spinel MgRh$_2$O$_4$; r²SCAN; cell volume per atom 11.2 Å3/atom; vs expt.: volume = 11.08 Å³/atom (diffraction)